First-principles data

We ran DFT (r2SCAN) on Cu2 O3 Pb1 (space group C2/c) and found that its maximum local moment m_max is 0.61 Bohr magnetons, its saturation magnetisation μ_0M_s is 0.00 T and its energy of the lowest non-ferromagnetic order relative to the ferromagnetic state is -20 meV per magnetic atom.

When Ba2RuO3(BO3) (space group P4bm) is calculated with DFT (r2SCAN), the maximum local moment m_max is 1.24 Bohr magnetons, the saturation magnetisation μ_0M_s is 0.00 T and the energy of the lowest non-ferromagnetic order relative to the ferromagnetic state is -116 meV per magnetic atom.

We ran r2SCAN+U+rVV10 on MnPtI6 (space group R-3) and found that its maximum local moment m_max is 4.56 Bohr magnetons, its saturation magnetisation μ_0M_s is 0.00 T and its energy of the lowest non-ferromagnetic order relative to the ferromagnetic state is -10 meV per magnetic atom.

When TaCrP (space group Pnma) is calculated with DFT (r2SCAN), the maximum local moment m_max is 1.69 Bohr magnetons, the saturation magnetisation μ_0M_s is 0.52 T, the magnitude of the spin polarisation P at the Fermi energy is 2 % and the energy of the lowest non-ferromagnetic order relative to the ferromagnetic state is 40 meV per magnetic atom.

When F5 Na1 V2 (space group Imm2) is calculated with r2SCAN+U, the maximum local moment m_max is 2.24 Bohr magnetons, the saturation magnetisation μ_0M_s is 0.54 T and the energy of the lowest non-ferromagnetic order relative to the ferromagnetic state is 2 meV per magnetic atom.

We ran DFT (r2SCAN) on Cl1 Eu1 F4 Y1 (space group P4/nmm) (remark: the magnetic order is undecided) and found that its maximum local moment m_max is 6.77 Bohr magnetons, its saturation magnetisation μ_0M_s is 0.67 T and its energy of the lowest non-ferromagnetic order relative to the ferromagnetic state is 0.0 meV per magnetic atom.

We ran r2SCAN+U on FeClF2 (space group P42/mnm) and found that its maximum local moment m_max is 3.99 Bohr magnetons, its saturation magnetisation μ_0M_s is 0.00 T and its energy of the lowest non-ferromagnetic order relative to the ferromagnetic state is -85.1 meV per magnetic atom.

We ran r2SCAN+U on ferric niobate (FeNbO4) (space group I4_1md) and found that its maximum local moment m_max is 4.00 Bohr magnetons, its saturation magnetisation μ_0M_s is 0.00 T and its energy of the lowest non-ferromagnetic order relative to the ferromagnetic state is -79 meV per magnetic atom.

We ran DFT (PBE) on Ruddlesden–Popper Sr3V2O7 (space group I4/mmm) and found that its maximum local moment m_max is 0.38 Bohr magnetons, its saturation magnetisation μ_0M_s is 0.00 T, its magnitude of the spin polarisation P at the Fermi energy is 0.0 % and its energy of the lowest non-ferromagnetic order relative to the ferromagnetic state is -11 meV per magnetic atom.

When In1 Ru2 Sc1 (space group Fm-3m) is calculated with DFT (r2SCAN), the maximum local moment m_max is 0.19 Bohr magnetons, the saturation magnetisation μ_0M_s is 0.07 T, the magnitude of the spin polarisation P at the Fermi energy is 19 % and the energy of the lowest non-ferromagnetic order relative to the ferromagnetic state is 1 meV per magnetic atom.

When Mg2 O6 V3 (space group C2/m) is calculated with r2SCAN+rVV10, the maximum local moment m_max is 1.69 Bohr magnetons, the saturation magnetisation μ_0M_s is 0.00 T and the energy of the lowest non-ferromagnetic order relative to the ferromagnetic state is -150 meV per magnetic atom.

When Ir1 K2 Ni1 O6 (space group C2/m) is calculated with r2SCAN+U, the maximum local moment m_max is 0.89 Bohr magnetons, the saturation magnetisation μ_0M_s is 0.00 T and the energy of the lowest non-ferromagnetic order relative to the ferromagnetic state is -109 meV per magnetic atom.

We ran DFT (r2SCAN) on Eu1 H2 O2 (space group P-3m1) (remark: the magnetic order is undecided) and found that its maximum local moment m_max is 6.71 Bohr magnetons, its saturation magnetisation μ_0M_s is 1.29 T, its magnitude of the spin polarisation P at the Fermi energy is 93 % and its energy of the lowest non-ferromagnetic order relative to the ferromagnetic state is 3 meV per magnetic atom.

We ran r2SCAN+U on F11 Ni2 Tl7 (space group Cmmm) and found that its maximum local moment m_max is 1.73 Bohr magnetons, its saturation magnetisation μ_0M_s is 0.00 T and its energy of the lowest non-ferromagnetic order relative to the ferromagnetic state is -41 meV per magnetic atom.

We ran r2SCAN+rVV10 on sodium tetrafluoroferrate(III) (NaFeF4) (space group C2) and found that its maximum local moment m_max is 4.00 Bohr magnetons, its saturation magnetisation μ_0M_s is 0.27 T and its energy of the lowest non-ferromagnetic order relative to the ferromagnetic state is -75 meV per magnetic atom.

We ran r2SCAN+rVV10 on Cl3 Cr1 K4 Se2 (space group R-3m) (remark: the magnetic order is undecided) and found that its maximum local moment m_max is 3.13 Bohr magnetons, its saturation magnetisation μ_0M_s is 0.13 T and its energy of the lowest non-ferromagnetic order relative to the ferromagnetic state is 0.0 meV per magnetic atom.

We ran r2SCAN+U on LiNi4O5 (space group C2/m) and found that its maximum local moment m_max is 1.62 Bohr magnetons, its saturation magnetisation μ_0M_s is 0.00 T, its magnitude of the spin polarisation P at the Fermi energy is 0.0 % and its energy of the lowest non-ferromagnetic order relative to the ferromagnetic state is -13 meV per magnetic atom.

When H6 Ti1 V2 (space group Immm) is calculated with DFT (r2SCAN), the maximum local moment m_max is 1.21 Bohr magnetons, the saturation magnetisation μ_0M_s is 0.00 T, the magnitude of the spin polarisation P at the Fermi energy is 0.0 % and the energy of the lowest non-ferromagnetic order relative to the ferromagnetic state is -71 meV per magnetic atom.

We ran DFT (r2SCAN) on F1 Gd1 O2 Yb1 (space group P-3m1) and found that its maximum local moment m_max is 6.81 Bohr magnetons, its saturation magnetisation μ_0M_s is 0.00 T and its energy of the lowest non-ferromagnetic order relative to the ferromagnetic state is -4 meV per magnetic atom.

We ran r2SCAN+U on cobalt(II) antimonate (CoSb2O6) (space group P-31m) and found that its maximum local moment m_max is 2.69 Bohr magnetons, its saturation magnetisation μ_0M_s is 0.00 T and its energy of the lowest non-ferromagnetic order relative to the ferromagnetic state is -5 meV per magnetic atom. As measured, CoSb2O6 (P42/mnm) has an ordered moment of 3.3 μB (powder, for Co, neutron diffraction).

We ran DFT (r2SCAN) on Co7 Mn2 Se8 (space group I-4m2) and found that its maximum local moment m_max is 3.97 Bohr magnetons and its saturation magnetisation μ_0M_s is 0.30 T.

We ran r2SCAN+U on MnF2·H2O (space group Amm2) and found that its maximum local moment m_max is 4.17 Bohr magnetons, its saturation magnetisation μ_0M_s is 0.00 T and its energy of the lowest non-ferromagnetic order relative to the ferromagnetic state is -11 meV per magnetic atom.

We ran DFT (r2SCAN) on Co1 N2 Si1 (space group Pna2_1) and found that its maximum local moment m_max is 2.28 Bohr magnetons, its saturation magnetisation μ_0M_s is 0.00 T and its energy of the lowest non-ferromagnetic order relative to the ferromagnetic state is -116 meV per magnetic atom.

We ran DFT (PBEsol) on Ba4 Cu3 O12 Re1 (space group R-3m) and found that its maximum local moment m_max is 0.89 Bohr magnetons, its saturation magnetisation μ_0M_s is 0.00 T and its energy of the lowest non-ferromagnetic order relative to the ferromagnetic state is -20 meV per magnetic atom.